- HfTaNb2C4 (space group R3m): PET-MAD-S 1.6 (machine-learned potential) atomic volume 12 Å3/atom
- Al4Cu2Fe (space group R-3m): r²SCAN atomic volume 14 Å3/atom
- CaMgPSbSr (space group Cmc2_1): SevenNet-l3i5 (machine-learned potential) atomic volume 29 Å3/atom
- In5Sb2PS3 (space group Pmm2): GGA-PBEsol atomic volume 31 Å3/atom
- Cu2Ga3NiSc2Zr (space group Amm2): PET-OMat-S (machine-learned potential) (remark: doubtful: it relaxed to a cell whose proportions differ from the given one's by over 8%) atomic volume 16 Å3/atom
- Al2GaInN5Sc (space group C222_1): PET-MAD-S 1.6 (machine-learned potential) atomic volume 12 Å3/atom
- Ba2SnBi2 (space group Immm): r2SCAN+SOC atomic volume 38 Å3/atom
- Al3As2GaIn2P4 (space group Cm): GGA-PBEsol atomic volume 23 Å3/atom
- BaBi2SSr3 (space group I4mm): LDA atomic volume 37 Å3/atom
- CoGeIrSi3 (space group Cm): SOGGA atomic volume 14 Å3/atom
- BaAuGa2 (space group Cmcm): r²SCAN atomic volume 25 Å3/atom
- CuInPd2Sc4 (space group R-3m): r²SCAN atomic volume 19 Å3/atom
- CIn2S (space group R-3m): GGA-PBEsol atomic volume 17 Å3/atom
- spinel magnesium orthogermanate: SevenNet-0+D3(BJ) (machine-learned potential) atomic volume 10 Å3/atom; vs experimental value: volume 10.01 Å³/atom (diffraction)
- K2UO4 (space group I4/mmm): r2SCAN+D3(BJ)-ATM atomic volume 18 Å3/atom; vs experimental value: volume 17.62 Å³/atom (diffraction)
- Co4MoTa5 (space group P4/mmm): EAM (force field) atomic volume 15 Å3/atom
- MoNb4Ta4 (space group I4/mmm): GGA-PBEsol atomic volume 17 Å3/atom
- MnRbSe2 (space group I-4m2): MACE-MPA-0 (machine-learned potential) atomic volume 29 Å3/atom
- CoCuIn8Pd2 (space group I4/mmm): r2SCAN+rVV10 atomic volume 21 Å3/atom
- Ag2GeHgSTe3 (space group P1): GGA-PBEsol atomic volume 29 Å3/atom
- AlCdInO4 (space group Imma): GGA-PBEsol atomic volume 12 Å3/atom
- TaTi (space group P4/nmm): GGA-PBEsol atomic volume 17 Å3/atom
- Co2Fe3Si3 (space group Cmmm): GGA-PBEsol atomic volume 10 Å3/atom
- Al4CuRu (space group P4/nbm): PET-OMAD-S (machine-learned potential) atomic volume 15 Å3/atom